Calculated properties

We ran DFT-PBE on Ag$_{2}$CdGeSe$_{4}$ [I$\bar{4}$2m] and found that its density is 5.451 g/cm³, its mean distance to the nearest neighbour is 2.520 Å, its lattice constant a is 5.973 Å, its lattice constant c is 12.24 Å and its mean distance from the Ag site to its 4 nearest neighbours is 2.652 Å.

We ran DFT-PBE on cubic LaGaO$_{3}$ and found that its bulk modulus is 177 GPa. In experiments on LaGaO3 (Pnma), the bulk modulus is 165 GPa (second-order Birch-Murnaghan fit to published V-P data).

When BN [Fmm2] ((010) in-plane biaxial strain of +4.5%) is calculated with GFN1-xTB (tight binding) (remark: without LO-TO splitting), the highest zone-center phonon is 1008 cm⁻¹. As measured, unstrained BN (hexagonal, AA' stacking, P63/mmc) has a highest zone-centre phonon of 1367 cm⁻¹ (infrared spectroscopy).

When C5Si9 [R3m] is calculated with DFT-PBE, the volume is 12.5 Å³ per atom.

When Y$_{3}$CdAlS$_{7}$ [P6$_{3}$] is calculated with DFT (r2SCAN) (remark: doubtful: it includes the strain energy of another functional's geometry), the formation energy is -1.86 eV per atom.

We ran DFT-PBE on Ge$_{3}$SiO$_{8}$ [P2/m] ((100) in-plane biaxial strain of -1%) and found that its hole mass (harmonic mean over directions) is 1.382 m_e, its energy relative to the unstrained cell is 2.519 meV/atom and its mean in-plane stress, positive in tension is -4.141 GPa.

We ran DFT (LDA) on W$_{6}$RhPt [P4/mmm] ((001) in-plane biaxial strain of -1%) and found that its density of states within about 0.2 eV of the Fermi level is 0.874 states/eV per atom.

When NbHfO4 [Cmmm] is calculated with DFT-PBE, the density is 7.488 g/cm³, the mean distance to the nearest neighbour is 2.065 Å, the lattice constant a is 6.840 Å, the lattice constant b is 6.970 Å, the lattice constant c is 3.120 Å and the mean distance from the Hf site to its 6 nearest neighbours is 2.085 Å.

When SnAl$_{2}$HfO$_{6}$ [P4/mmm] is calculated with DFT-PBE, the formation energy is -2.41 eV per atom.

When Sn2Ge2Se3Te [Pm] is calculated with rev-vdW-DF2, the volume is 27.0 Å³ per atom.

When SnGe$_{3}$ [P$\bar{6}$m2] is calculated with MACE-MPA-0 (machine-learned potential), the formation energy is 0.04 eV per atom.

When Sr$_{3}$Ga [Fm$\bar{3}$m] is calculated with DFT-PBEsol, the formation energy is -0.01 eV per atom.

We ran DFT-PBEsol on HfZrNi$_{2}$Si$_{4}$ [Pm] and found that its volume is 13.9 Å³ per atom.

When Ga2S2Te [I41md] is calculated with DFT (r2SCAN), the lattice constant a is 7.131 Å, the lattice constant c is 10.22 Å, the density is 4.234 g/cm³ and the mean distance to the nearest neighbour is 2.350 Å.

We ran DFT (r2SCAN) on beta-Ag$_{3}$VO$_{4}$ and found that its hole mass (harmonic mean over directions) is 1.518 m_e.

We ran DFT-PBEsol on Cu$_{6}$Ir$_{3}$Pt [P$\bar{6}$m2] ((0001) in-plane biaxial strain of -1.2%) and found that its lattice constant a is 2.616 Å, its lattice constant c is 21.39 Å, its density is 15.10 g/cm³, its mean distance to the nearest neighbour is 2.554 Å, its shortest distance from Cu to its first shell of neighbours is 2.512 Å and its longest distance from Cu to its first shell of neighbours is 2.640 Å.